## monoclinic Mg3BeSeTeS2 [Cm, #8]
DFT (r2SCAN) results
static εr: 7.3

## tetragonal actinium zinc vanadium nitride (AcZn2VN4) [I-42m, #121], -1% uniaxial strain along [001]
DFT (r2SCAN) results
static εr: 21.4

## tetragonal aluminum selenide (Al2Se5) [I4/m, #87], -1% biaxial strain in the (001) plane
PBEsol+D3(BJ)-ATM results
static εr: 20.4

## MgLuAlO4 [Imma], +2% uniaxial strain along [010], other dimensions held
DFT (PBEsol) results
static εr: 13.6

## Ca3Zn3BiAs2H3 [R3]
DFT (PBEsol) results
remark: doubtful
static εr: 21.9

## ScIn2N3 [P3m1]
DFT (PBEsol) results
remark: doubtful
static εr: 13.7

## trigonal Th2NAsO [P3m1, #156], +1% biaxial strain in the (0001) plane
DFT (r2SCAN) results
static εr: 25.7

## Ba2SH2 [P-3m1], at 3 GPa
DFT (r2SCAN) results
static εr: 9.4

## orthorhombic CsO2Cl [Cmcm, #63]
r2SCAN+D4 results
static εr: 5.6

## orthorhombic lanthanum lutetium oxide (LaLu3O6) [Pmn2_1, #31]
DFT (r2SCAN) results
static εr: 25.2

## monoclinic InZnCsBr2Cl4 [C2, #5]
DFT (PBEsol) results
static εr: 7.6

## beta-NaFeO2-type MgSiN2, +0.8% biaxial strain in the (001) plane
DFT (r2SCAN) results
static εr: 8.5
observed: unstrained MgSiN2 (Pna21): static permittivity = 10 (powder)

## monoclinic Mg4STe2Se [Pm, #6]
DFT (PBEsol) results
static εr: 7.8

## monoclinic indium aluminum selenide (InAlSe3) [Cc, #9]
DFT (PBEsol) results
remark: doubtful
static εr: 11.3

## tetragonal Rb2GeF4Br2 [I4/mmm, #139], +2.25% biaxial strain in the (100) plane, other dimensions held
DFT (PBEsol) results
static εr: 5.3

## MgGa4P4S [R3m], on the lattice of CdGa4P4S
DFT (PBEsol) results
remark: doubtful
static εr: 11.8

## rhombohedral NbAg3Se3Te [R3m, #160]
DFT (r2SCAN) results
static εr: 6.1

## Cs3F2Br [P-3m1], -3% biaxial strain in the (10-10) plane
DFT (r2SCAN) results
static εr: 7.3

## rhombohedral Al5As2P3 [R3m, #160], -0.75% biaxial strain in the (0001) plane
DFT (PBEsol) results
static εr: 10.8

## tetragonal bismuth niobium oxide (BiNbO4) [I4_1/a, #88]
DFT (r2SCAN) results
static εr: 46.1
observed: BiNbO4 (Pnna): static permittivity = 42.7 (ceramic, microwave, with 0.8 wt% V2O5 sintering aid, sintered 960 C)

## tetragonal ScAg2BO4 [I-4, #82]
DFT (r2SCAN) results
static εr: 10.4

## monoclinic AgBS2 [Cc, #9], at 4 GPa
DFT (r2SCAN) results
static εr: 8.7

## monoclinic strontium calcium cadmium oxide (SrCaCd4O6) [C2, #5]
DFT (PBEsol) results
remark: doubtful
static εr: 20.5

## cubic lithium silver titanium selenide (LiAg3TiSe4) [P-43m, #215]
DFT (r2SCAN) results
static εr: 13.2

## orthorhombic Al3GaSbAs3 [Pmm2, #25]
r2SCAN+D4 results
remark: doubtful
static εr: 11.4

## CaIn2S3O [Cm]
DFT (r2SCAN) results
static εr: 14.9

## rhombohedral indium scandium aluminum nitride (In2ScAl2N5) [R3m, #160], on the lattice of In2GaAl2N5
DFT (PBEsol) results
remark: doubtful
static εr: 10.8

## orthorhombic bismuth gallium oxide (BiGaO3) [Pcca, #54], -1.2% uniaxial strain along [001]
r2SCAN+D4 results
static εr: 24.3

## CuPbAsO4 [P-1], -0.75% biaxial strain in the (001) plane
DFT (r2SCAN) results
static εr: 12.6

## Fr2AgAuS2 [C2/m]
DFT (r2SCAN) results
static εr: 7.5

## monoclinic In4GeO8 [C2/m, #12]
DFT (r2SCAN) results
static εr: 30.4

## monoclinic Na2GeSeTe [P2_1/m, #11]
DFT (PBEsol) results
remark: doubtful
static εr: 20.6